Simulation summary

cubic AlN₄Sc₃ (Pm3̄m, No. 221) by HSE06 hybrid DFT -> computed smallest direct gap 1.432 eV
monoclinic Cu₂K₃RbSb₂ (Pm, No. 6) by HISS -> computed band gap 1.9 eV
NiAs-type chromium monotelluride by r2SCAN meta-GGA (remark: without LO-TO splitting) -> highest zone-center phonon frequency 204 cm⁻¹
TeO3 (R-3c), -4.5% biaxial strain in the (11-20) plane by r2SCAN meta-GGA -> computed smallest direct gap 2.564 eV
cubic GeMg₃O (Pm3̄m, No. 221) by HSE06 hybrid DFT -> lowest optical phonon at the zone centre (negative if imaginary) 159.2 cm⁻¹
SnTiO3 (P21/m) by r2SCAN+rVV10 -> lattice constant a 6.150 Å, lattice constant b 3.658 Å, lattice constant c 6.703 Å, density 5.076 g/cm³, mean distance to the nearest neighbour 1.888 Å, β of the conventional cell 111.4 °
tetragonal ZnZr (P4/mmm, No. 123) by PET-OMAD-S (machine-learned potential) -> volume 18 Å³ per atom [experimental value: ZnZr (Pm-3m): volume = 18.56 Å³/atom (diffraction)]
Cs2Li4BrCl5 (I-42m) by HSE06 hybrid DFT -> computed band gap 6.6 eV
ScAuAg (I4mm) by DFT (PBEsol) -> resistivity at 300 K 10 μΩ cm
monoclinic As₃Cd₂Ge₂P (C2, No. 5) by r2SCAN meta-GGA -> hole mass (harmonic mean over directions) 0.073 m_e, shear modulus (Hill average) 32.85 GPa, Young's modulus (Hill average) 84.20 GPa, Poisson's ratio (Hill average) 0.282, longitudinal speed of sound in a polycrystal 4.516 km/s
ScAuSi (F-43m) by M06 -> computed band gap 1.1 eV
Ti3Zn (I4/mmm) by PET-OMat-S (machine-learned potential) -> lowest optical phonon at the zone centre (negative if imaginary) 166.7 cm⁻¹
monoclinic AgCd₂CuLa₂P₄ (Cm, No. 8) by DFT (PBEsol) (remark: without LO-TO splitting) -> highest zone-center phonon frequency 311 cm⁻¹
D0a MoNi₃ by HISS -> volume 11 Å³ per atom [experimental value: volume = 11.90 Å³/atom (diffraction)]
tetragonal calcium thioaluminate (CaAl₂S₄) (I422, No. 97) by PET-MAD-S 1.6 (machine-learned potential) -> bulk modulus 43 GPa
TaNb2V3Mn6 (Cmmm) by DFT (PBEsol) (remark: doubtful: it relaxed to a cell whose proportions differ from the given one's by over 8%) -> bulk modulus 251 GPa